Crystal; Space group; Case; Method; Remark; Result; measured
Li5Bi; R32; -; DFT-PBEsol; doubtful: it includes the strain energy of another functional's geometry; heat of formation -0.3 eV/atom; -
In2SeS; P3m1; freestanding sheet, 1L nanosheet; PBE+D3(BJ); -; "mean nearest-neighbor separation 2.599 Å; vertical distance between the top and bottom atoms 5.289 Å; length of lattice vector a 3.949 Å"; -
InSe; R3m; freestanding sheet, 1L nanosheet; PBE+D3; -; theoretical E_gap 1.7 eV; InSe (gamma, layered, R3m): optical gap 1.9 eV (few layers, 2 layers, photoluminescence)
GeSe; -; freestanding sheet; PBEsol+SOC; -; theoretical E_gap 1.1 eV; -
Ga2SeS; Cm; sheet, 4 layers; r2SCAN+D3(BJ); -; theoretical Eg^dir 1.757 eV; -
MnPdTe2 (11-20); P-3m1; 4.1 Å thin film; DFT-PBEsol; -; net magnetic moment μ 0.8 μB/atom; -
orthorhombic Ti3Sn (001); -; 7.0 Å thin film; DFT-PBEsol; -; surface energy γ 1.8 J m⁻²; -
zinc-blende GaAs (110); F-43m; 4.1 Å thin film; HSE06@PBE; -; conduction band minimum below the vacuum level 3.4 eV; electron affinity 4 eV (zinc blende, single crystal, (110) face, cleaved in UHV)
NiBrI; R3m; neutral vacancy on the nickel sublattice, 24 atoms per supercell; DFT (LDA); doubtful: the moment doesn't fit the electron count, so bands are partly filled on this k-mesh; theoretical gap between the highest occupied and lowest unoccupied levels 0.000 eV; -
rock-salt ZnO; Fm-3m; (001) surface, 6.4 Å film; DFT-PBE; -; theoretical Eg^dir 2.305 eV; bulk ZnO (wurtzite, P63mc): band gap 3.37 eV
GeSi3O8; Cmmm; neutral helium interstitial, 24-atom cell, chemical potentials of the pure elements; DFT-PBEsol; -; formation energy 2.9 eV; -
AlAsN2O; Cc; mercury substitutional on aluminum, 1/6 substitution; DFT-PBEsol; -; "net spin magnetization integrated over the cell 1 μB; maximum local spin moment 0.235 μB"; -